Computed values

crystal	symmetry	case	theory	remark	result	experiment
ordered Hf₀.₅Zr₀.₅N	P-6m2	neutral Hf vacancy, 36 atoms per supercell, pure elements as reference	PET-OMat-S (machine-learned potential)	-	formation energy 3.74 eV	-
PtFe	-	(110)-cut slab, ≈11-Å-thick layer, film plane {100} in the underlying cubic frame, outermost Fe exchanged for Mn	DFT-PBEsol	doubtful	spin polarisation near the Fermi level -25.57 %	-
ordered Si₀.₅Ge₂.₅N₄	Cc	neutral Ge vacancy (site 5 of 5), 28-atom host supercell	DFT-PBEsol	-	average outward relaxation of the first-neighbor shell around the defect 0.031 Å; max. displacement of host atoms 0.238 Å	-
AlIn₂As₃	P3m1	substitutional Se on the As site (site 5 of 6), 1 of 24 replaced	DFT-r2SCAN	doubtful	substitution energy 0.15 eV	-
NiCoB₂	C2/m	-	DFT-PBEsol	-	E_form -0.38 eV atom⁻¹	-
LuLi₂Cl₅	I4/m	-	RPBE	-	theoretical direct band gap 4.870 eV	-
ordered Mg₀.₅Cd₀.₂₅Zn₀.₂₅S	P3m1	(11-20)-oriented surface, 8.1 Å thick film	RPBE	doubtful: it includes the strain energy of another functional's geometry	surface energy 0.40 J m-2	-
ordered LiBa₀.₅Sr₀.₅F₃	P4/mmm	substitutional Cd on the Li site, 25% Cd substitution	DFT-PBEsol	-	net spin magnetisation per cell 1 μB; highest spin moment of any atom 0.244 μB	-
diamond-cubic Ge	-	-	DFT (LDA)	-	volume 21.9 Å³/atom	volume 22.64 Å³/atom (298 K, diffraction)
AlB2-type TiB2	P6/mmm	-	DFT-PBE	-	mean density of states in a window of roughly ±0.4 eV centred on EF 0.135 states/eV per atom; directionally averaged bare plasma frequency 3.557 eV; intraband plasma energy for polarisation parallel to the basal plane 3.660 eV; Drude plasma energy ħω_p along the c axis 3.342 eV; ρ × λ (directional average) 23.16 10⁻¹⁶ Ω m²; ρλ perpendicular to the c-axis 21.08 10⁻¹⁶ Ω m²	-
MgZnO2	R-3m	(11-20) surface, 9.0 Å film	PW91	-	VBM depth below vacuum 4.54 eV	-
Co	Fm-3m	neutral native Co interstitial, 27 atoms per supercell, pure elements as reference	PET-OMat-S (machine-learned potential)	-	formation energy 4.60 eV	-
ordered GeS₀.₂₅Se₀.₂₅Te₀.₅	Pm	two-dimensional crystal, 1-layer	HSE06@PBE	-	theoretical direct band gap 0.904 eV	-
As₂Se₃	P2₁/c	two-dimensional crystal, 1-layer	DFT (LDA)	-	electron affinity 4.09 eV	-
HfTiN2	P4/nmm	(100) surface, 4.7 Å film	DFT-PBE	-	surface energy 2.70 J m-2	-
SnPtSe4	P2/m	-	PET-OMAD-S (machine-learned potential)	doubtful: it includes the strain energy of another functional's geometry	E_form -0.39 eV atom⁻¹	-
FeLaSi	P4/nmm	-	DFT-r2SCAN	-	mean density of states in a window of roughly ±0.4 eV centred on EF 0.819 states/eV per atom	-
WGeSi	P4/mmm	(110)-oriented surface, 4.6 Å thick film	DFT-PBE	doubtful: it includes the strain energy of another functional's geometry	surface energy 1.78 J m-2	-
InSc₂N₃	C2/m	-	DFT-PBEsol	-	avg. distance from In to its 6 NNs 2.302 Å	-
Ni₂PtCoSi₄	P2₁/m	-	DFT-PBE	-	volume 12.9 Å³/atom	-
Ni₂CoFe₂	I4/mmm	(110)-oriented surface, 7.0 Å thick film	DFT-PBEsol	-	net magnetic moment μ 1.65 Bohr magnetons per atom	-
ordered Sn₀.₂Si₀.₈C	Cm	neutral Si vacancy (site 3 of 4), 30-atom host supercell	HSE06+D3(BJ)	doubtful	theoretical largest gap near EF 0.962 eV; net spin magnetisation per cell 0.000 μB	-
ordered Hf₀.₅Zr₀.₅Cl₄	P2	-	PBE+D3(BJ)	doubtful	electron effective mass 6.59 m_0	-
wurtzite GaN	P6₃mc	neutral N vacancy, 36-atom host supercell	DFT-PBE	-	average outward relaxation of the first-neighbor shell around the defect -0.049 Å; max. displacement of host atoms 0.052 Å	-
Sc₂Se₂Te	R3m	-	rev-vdW-DF2	-	volume 25.5 Å³/atom	-
ordered Ta₀.₅Nb₀.₅C	P4/mmm	substitutional Hf on the Nb site, 1 of 8 replaced	LAK	-	mean density of states in a window of roughly ±0.4 eV centred on EF 0.321 states/eV per atom	-
NbTiCN	I-4m2	-	DFT-PBE	-	mean density of states in a window of roughly ±0.4 eV centred on EF 0.347 states/eV per atom	-
TaTiBa₂O₆	Cmmm	-	DFT-PBE	-	mean density of states in a window of roughly ±0.4 eV centred on EF 0.217 states/eV per atom	-
CsCl-type CuY	-	(110)-oriented surface, 9.7 Å thick film	DFT-PBEsol	-	mean density of states in a window of roughly ±0.2 eV centred on EF 0.828 states/eV per atom	-
Ta₂HfSi₆	C222	-	DFT-r2SCAN	-	mean density of states in a window of roughly ±0.4 eV centred on EF 0.216 states/eV per atom	-
PdPtSi₂	P2₁/m	(010)-oriented surface, 3.6 Å thick film	DFT-PBE	-	average distance from each atom to its closest neighbor 2.424 Å; film thickness t from the outermost nuclear positions 2.579 Å; shortest interatomic distance d_min 2.414 Å	-
Mg2CdZnS2O2	Pm	-	DFT (LDA)	-	direction-averaged hole mass mh (harmonic mean) 0.584 m_0; formation energy referenced to the Pm phases of Mg₂CdZnO₄ and Mg₂CdZnS₄ 48.45 meV per atom	-